Computed values

| Compound | Symmetry | System | Functional | Result | measured |
|---|---|---|---|---|---|
| zirconium triselenide (ZrSe3) | P2_1/m | - | GFN1-xTB (tight binding) | volume 22 Å³/atom | volume = 23.74 Å³/atom (diffraction) |
| LiAgAl2Se4 | I-42m | sheared by +1.8% between the [110] and [001] axes | DFT-PBEsol | energy relative to the unstrained cell 0.456 meV/atom; shear stress 0.349 GPa | - |